C10H6Cl2N2S2 in P-1, at 3 GPa by DD-RSH-CAM → calculated smallest valence-to-conduction band gap at the same k-point 4.284 eV
SiGe3N4O2 in P1 by B1WC → calculated smallest valence-to-conduction band gap at the same k-point 4.860 eV
C14H12N2O4 in P-1, pressure: 3 GPa by GLLB-SC → calculated smallest valence-to-conduction band gap at the same k-point 3.946 eV
C3H5Br5NNb in Pna21 by optB88-vdW → calculated smallest valence-to-conduction band gap at the same k-point 1.729 eV
KClF6 in R-3m by r2SCAN meta-GGA → calculated smallest valence-to-conduction band gap at the same k-point 3.402 eV
rhombohedral Bi2Se3 in R-3m, +1% uniaxial strain parallel to [11-20] by B3PW91 → calculated smallest valence-to-conduction band gap at the same k-point 1.264 eV [expt.: unstrained Bi2Se3 (tetradymite type, R-3m): band gap 0.28 eV]
Zn3CdHgSeTe4 in Pm, -1.5% uniaxial strain parallel to [010] by HSEsol → calculated smallest valence-to-conduction band gap at the same k-point 0.643 eV
UO2H2 in R-3m by HSE06+D3(BJ) → calculated smallest valence-to-conduction band gap at the same k-point 4.154 eV
Ba3Sr5Ti8O24 in P4/mmm, +3% (110) biaxial strain by B3LYP → calculated smallest valence-to-conduction band gap at the same k-point 3.476 eV
TlBiSTe in R3m by HSE06 hybrid DFT → calculated smallest valence-to-conduction band gap at the same k-point 1.012 eV
WAlO4 in C2/m, +1.2% (001) biaxial strain by GLLB-SC → calculated smallest valence-to-conduction band gap at the same k-point 2.026 eV
Ba3Sc2Cu2O5S2 in I4/mmm, -0.5% (110) biaxial strain by r2SCAN meta-GGA → calculated smallest valence-to-conduction band gap at the same k-point 2.011 eV [expt.: unstrained Ba3Sc2Cu2O5S2 (I4/mmm): band gap 3.27 eV (powder, diffuse reflectance)]
Cs2AuBi in Cmcm, -3% (100) biaxial strain by HSE06 hybrid DFT → calculated smallest valence-to-conduction band gap at the same k-point 1.480 eV, directional harmonic mean hole mass ⟨1/m_h*⟩⁻¹ 1.484 m_e, E_strain 7.684 meV per atom, average in-plane stress (tensile positive) -0.930 GPa
GeSiO4 in Cmmm, on the lattice of SnSiO4 by HSE06 hybrid DFT → calculated smallest valence-to-conduction band gap at the same k-point 2.958 eV
SiCl2F3I in Cmce, pressure: 0.5 GPa by r2SCAN+D3(BJ)-ATM → calculated smallest valence-to-conduction band gap at the same k-point 2.775 eV
BaBi2O6 in P-31m by HISS → calculated smallest valence-to-conduction band gap at the same k-point 3.482 eV [expt.: optical gap 2.6 eV (diffuse reflectance)]
SbP3 in R3 by OFR2 → calculated smallest valence-to-conduction band gap at the same k-point 0.924 eV
NaP3O8 in C2/m, -2% uniaxial strain parallel to [001] by QSGW → calculated smallest valence-to-conduction band gap at the same k-point 9.793 eV
PbTe in P63/mmc, +2% uniaxial strain along [0001], other dimensions held by PBEsol0 → calculated smallest valence-to-conduction band gap at the same k-point 1.155 eV, optical transition energy (median) 3.221 eV [expt.: unstrained PbTe (rocksalt, Fm-3m): smallest direct gap 0.32 eV (300 K, direct)]
SrGaTaS5 in C2/c by LAK → calculated smallest valence-to-conduction band gap at the same k-point 0.730 eV
LaYH2I4 in C2/m by HSE03 → calculated smallest valence-to-conduction band gap at the same k-point 3.634 eV, directional harmonic mean hole mass ⟨1/m_h*⟩⁻¹ 1.560 m_e
NaIn3Sb2Te2 in P-4m2, at the lattice parameters of AgIn3Sb2Te2 by SCAN+rVV10 → calculated smallest valence-to-conduction band gap at the same k-point 0.468 eV
CdMg4S3Te2 in Imm2 by HSE06 hybrid DFT → calculated smallest valence-to-conduction band gap at the same k-point 2.458 eV
rock salt CaO in Fm-3m, +2.4% [110] uniaxial strain, lateral dimensions fixed by WC → calculated smallest valence-to-conduction band gap at the same k-point 3.893 eV [expt.: unstrained CaO (NaCl structure, Fm-3m): smallest direct gap 6.88 eV (2 K, at X)]
InAlB2N4 in P3m1 by GW (G0W0@r2SCAN) → calculated smallest valence-to-conduction band gap at the same k-point 2.110 eV, optical transition energy (median) 9.841 eV
Cu4Sc4Se7S in Imm2 by LDA+U → calculated smallest valence-to-conduction band gap at the same k-point 1.762 eV
Rb4Ta3NbO12 in Im-3m by HSE06 hybrid DFT → calculated smallest valence-to-conduction band gap at the same k-point 3.249 eV
AlIn3Ge4O14 in R-3m by HSE06 hybrid DFT → calculated smallest valence-to-conduction band gap at the same k-point 3.450 eV
chalcopyrite-type ZnSnSb2, -2% (110) biaxial strain by HSEsol+SOC → calculated smallest valence-to-conduction band gap at the same k-point 0.400 eV, E_strain 8.296 meV per atom, average in-plane stress (tensile positive) -2.194 GPa [expt.: unstrained ZnSnSb2 (chalcopyrite, I-42d): band gap 0.4 eV (298 K)]
C20H18 in C2, +3.6% (001) biaxial strain by r2SCAN+rVV10 → calculated smallest valence-to-conduction band gap at the same k-point 3.324 eV
GaAlSe2 in I4/mcm, +0.5% biaxial strain in the (001) plane by vdW-DF-C09 → calculated smallest valence-to-conduction band gap at the same k-point 0.298 eV
GaBN2 in P3m1 by QSGW → calculated smallest valence-to-conduction band gap at the same k-point 5.561 eV